| Crystal | Symmetry | Case | Theory | Remark | Result | measured |
|---|---|---|---|---|---|---|
| cubic perovskite lead metastannate | Pm3̄m | initial space group: Pm-3m | PBE | - | V/N 14.1 Å³/atom | PbSnO3 (Fd-3m): volume 15.39 Å³/atom (diffraction) |
| Mo3SnS8 | Imm2 | +0.75% biaxial strain in the (010) plane | PBE+D3(BJ) | - | V/N 18.8 Å³/atom | - |
| HfSnGe₂O₈ | Cmm2 | - | LAK | - | hole conductivity effective mass (directional harmonic mean) 1.710 mₑ | - |
| Mg₂Zn₃S₄Se | R3m | - | rev-vdW-DF2 | - | V/N 22.0 Å³/atom | - |
| In₃Ga₂P₅ | R3m | - | PBEsol | - | length of lattice vector a 4.031 angstrom; lattice constant c 49.57 angstrom; calculated density 4.563 g/cm3; mean distance to the closest neighbouring atom 2.429 angstrom; shortest bond length from In to its first coordination sphere 2.503 angstrom; longest In–X distance (X = first-shell neighbor) 2.545 angstrom | - |
| Mg₇SiN₆ | Ibam | (001) plane strained biaxially by -1.6% | PBE | - | longest N–X distance (X = first-shell neighbor) 2.219 angstrom; strain perpendicular to the (001) plane 1.642 % | - |
| ScNbB4 | P6/mmm | - | WC | - | formation enthalpy -0.99 eV per atom | - |
| palladium disulfide (PdS₂) | P3̄m1 | - | PET-MAD-S 1.6 (machine-learned potential) | doubtful: it includes the strain energy of another functional's geometry | ΔE relative to Pbca 134.7 meV atom⁻¹ | - |
| Mg₇V | I4/mmm | (110) plane strained biaxially by +2.4% | PET-OMat-S (machine-learned potential) | doubtful | strain energy Es 1.344 meV atom⁻¹; average of the two in-plane principal stresses (tension taken as positive) 0.416 GPa | - |
| Mo₄S₇Se | P3m1 | - | optB88-vdW | - | average electron effective mass 0.66 mₑ | - |
| hcp Ta | P63/mmc | - | PBEsol+SOC | - | density of electronic states g(E) within roughly 0.2 eV on either side of the Fermi level 1.347 states/eV per atom; Fermi velocity averaged over the Fermi surface 4.490 10⁵ m/s | - |
| CoPd | P-6m2 | -2.4% uniaxial strain along [11-20] | PBEsol | - | magnetic moment per atom 1.10 Bohr magnetons per atom | unstrained CoPd (phase not stated): saturation moment per atom 1.16 μB |
| Ag2InGaTe4 | Ama2 | - | PBE | - | calculated band-gap energy 0.00 eV | AgGa0.5In0.5Te2 (alloy, I-42d): band gap 1.12 eV (film, 295 K, optical absorption edge) |
| TaW4CN4 | P-6m2 | +3% biaxial strain in the (0001) plane, other dimensions held | PBE | - | strain energy Es 45.04 meV atom⁻¹; average of the two in-plane principal stresses (tension taken as positive) 21.42 GPa | - |
| LuInO₃ | I4/mcm | - | PW91 | - | calculated direct band gap 1.646 eV | - |
| Li₂TaNbO₆ | Amm2 | (100) plane strained biaxially by +1.5% | PET-OMAD-S (machine-learned potential) | - | V/N 14.1 Å³/atom | - |
| lonsdaleite (carbon) | P6₃/mmc | - | PBEsol | - | calculated density 3.554 g/cm3; mean distance to the closest neighbouring atom 1.533 angstrom; length of lattice vector a 2.497 angstrom; lattice constant c 4.158 angstrom; mean distance between the carbon site and the 4 closest atoms 1.539 angstrom | a = 2.518, c = 4.178 Å (polycrystal, XRD); C (hex, P63/mmc): density 2.26 g/cm³ |
| FeCo₃PtNi₃ | Pmm2 | +2.4% strain along the [010] axis, no transverse cell relaxation | PBEsol | - | density of electronic states g(E) within roughly 0.2 eV on either side of the Fermi level 1.058 states/eV per atom; near-EF spin polarization -68.23 %; max. atomic spin moment ms 2.560 μ_B; strain energy Es 7.759 meV atom⁻¹; applied uniaxial stress (σ > 0 for tension) 9.168 GPa | - |
| CoIr3Sn4 | R3 | - | PBEsol | - | length of lattice vector a 7.246 angstrom; lattice constant c 8.840 angstrom; calculated density 13.76 g/cm3; mean distance to the closest neighbouring atom 2.676 angstrom | - |
| Sc₂InN₃ | Immm | -3.6% [100] uniaxial strain | r²SCAN | - | static dielectric constant ε0 40.1 | - |
| Cu8SbAs3 | Amm2 | +0.5% biaxial strain in the (010) plane | r²SCAN | - | longest Cu–X distance (X = first-shell neighbor) 2.774 angstrom; strain perpendicular to the (010) plane -0.526 % | - |
| Pd₃Ni₃GeSi₂ | P6̄ | under 8 GPa | PBEsol | - | relative change in volume ΔV/V0 -3.529 % | - |
| titanium orthosilicate (TiSiO₄) | P6₃mc | - | PBE | - | formation enthalpy -2.93 eV per atom | - |
| HfZr3Se8 | I-42m | - | LDA | doubtful: it includes the strain energy of another functional's geometry | formation enthalpy -1.14 eV per atom | - |
| La₂YAlO₆ | Amm2 | - | revPBE | - | average electron effective mass 0.67 mₑ | - |
| GdTiSb3 | Pbcm | - | PBE+U | - | magnetic moment per atom 0.00 Bohr magnetons per atom | - |
| barium bismuthate (BaBiO₃) | Pm3̄m | relaxed from the R32 structure | PBE | - | calculated band-gap energy 0.00 eV | - |
| Pt2Ni2Ga3Al3 | Pm | -1.5% biaxial strain in the (001) plane | SevenNet-l3i5 (machine-learned potential) | - | strain energy Es 3.858 meV atom⁻¹; average of the two in-plane principal stresses (tension taken as positive) -2.700 GPa | - |
| FeB-type zirconium monosilicide | - | - | PBEsol | - | length of lattice vector a 6.948 angstrom; cell length b 3.775 angstrom; lattice constant c 5.280 angstrom; calculated density 5.723 g/cm3; mean distance to the closest neighbouring atom 2.589 angstrom; minimum distance from Zr to any other atom 2.719 angstrom | a = 6.993, b = 3.784, c = 5.3 Å (powder, Debye-Scherrer XRD, on the paper's own axes), density 5.56 g/cm³ (B27 orthorhombic) |
| GeSi3O8 | Immm | - | PBEsol | - | longest Si–X distance (X = first-shell neighbor) 1.868 angstrom | - |
| Cs₂Ge₂Cl₃Br₃ | P4̄m2 | under 1.5 GPa | PBE | - | calculated band-gap energy 0.62 eV | - |
| rock salt calcium selenide | - | +1.12% shear, axes [001] and [110] | GW (G0W0@PBE) | - | calculated direct band gap 4.608 eV | unstrained CaSe (Fm-3m): smallest direct gap 4.9 eV (at an unstated temperature) |